Calculated properties

Formula & Space group & Case & Theory & Remark & Result & observed \\
\hline
CsK2ScP2O8 & P-3m1 & -1.2% uniaxial strain along [11-20] & PET-OMAD-S (machine-learned potential) & - & V/N 14.5 Å³ per atom & unstrained CsK2ScP2O8 (P-3m1): volume 14.72 Å³/atom (293 K, diffraction) \\
PbSb2Zn & I-42d & - & r²SCAN+rVV10 & - & density of states within about 0.4 eV of the Fermi energy 0.141 states/eV per atom & - \\
rhombohedral Al$_2$GaB$_2$Sb$_5$ & R3m, No. 160 & -1% uniaxial strain along [0001] & r²SCAN & - & energy relative to the unstrained structure 1.071 meV per atom; uniaxial normal stress (compression negative) -1.396 GPa & - \\
tetragonal NbTlBa$_2$O$_6$ & I4/m, No. 87 & - & HSE & without LO-TO splitting & maximum zone-center phonon frequency (no LO-TO splitting) 791 cm-1 & - \\
VP & I41md & - & PBEsol+DMFT & - & largest long-lived d-shell local moment in the paramagnetic state 0.069 Bohr magnetons; largest instantaneous d-shell moment m$_{inst}$ 1.843 Bohr magnetons; m*/m$_{band}$ 1.231 & - \\
monoclinic AgKO$_2$ & C2/m, No. 12 & - & MS-PBEl & - & formation energy from the elements -0.67 eV atom⁻¹ & - \\
tetragonal AlGa$_2$PAs$_2$ & I-4m2, No. 119 & - & GFN1-xTB (tight binding) & - & V/N 22.7 Å³ per atom & - \\
α-NaN$_3$ & - & - & MN12-SX & - & calculated lowest direct bandgap 5.875 eV & - \\